Calculated properties

Task: estimate the r2SCAN+rVV10 result for CsNaTa2O6 in #38.
Answer: ΔHf -2.84 eV atom⁻¹

Q: What does SevenNet-l3i5+D3(BJ) (machine-learned potential) give for C4H12Br4FeN in #216 (remark: without LO-TO splitting)?
A: The ω_max(Γ) is 3101 1/cm.

Task: estimate the MACE-MPA-0 (machine-learned potential) result for K2ScRuO6 in Fm-3m.
Answer: V/N 13.1 Å3/atom

Task: estimate the HSE06 result for NbO2 in #14.
Answer: V/N 11.6 Å3/atom
As measured, NbO2 (I41/a) has a volume of 11.72 Å³/atom (diffraction).

Task: estimate the PBEsol result for Nb3Cu4 in #139.
Answer: V/N 14.3 Å3/atom

Q: What does r2SCAN+rVV10 give for GeH3BrClF in #62?
A: The ΔHf is -0.47 eV atom⁻¹.

Q: What does HSE06 give for CoGa2SSe3 in #1 (remark: not the ground state)?
A: The calculated band gap Eg is 2.55 eV.

Q: What does r2SCAN give for HBr phase III (+1.2% biaxial strain in the (001) plane)?
A: The direction-averaged hole mass mh (harmonic mean) is 1.248 m0.

Task: estimate the HSE06 result for scheelite-type ScVO4 in I41/a (-1.6% uniaxial strain along [110]).
Answer: calculated minimum vertical band gap 3.960 eV, strain energy Es 1.068 meV/atom and uniaxial stress (+ tensile, − compressive) -1.839 GPa
In experiments on unstrained ScVO4 (I41/amd), the optical gap is 3.49 eV (77 K, lowest band of the luminescence excitation spectrum).

Q: What does PBEsol give for ZrRhAl5 in #123?
A: The mean density of states in a window of roughly ±0.2 eV centred on EF is 0.329 states/eV per atom.

Q: What does r2SCAN give for TaPtTe4 in #10 (remark: doubtful: it includes the strain energy of another functional's geometry)?
A: The ΔHf is -0.30 eV atom⁻¹.

Task: estimate the r2SCAN result for Hg7Al in Fm-3m.
Answer: V/N 24.8 Å3/atom

Q: What does PET-OMat-S (machine-learned potential) give for Ru4NiCu3Al8 in #38 (remark: without LO-TO splitting)?
A: The ω_max(Γ) is 393 1/cm.

Q: What does PBEsol give for Au3Ag4Cu2Sn3 in #156?
A: The V/N is 18.0 Å3/atom.

Task: estimate the HSE06+D3 result for CI4 in #43 (remark: doubtful).
Answer: electron effective mass 0.74 m0

Q: What does HSE06 give for B5PAs3Sb in #160 (-0.5% biaxial strain in the (0001) plane)?
A: The calculated minimum vertical band gap is 2.348 eV.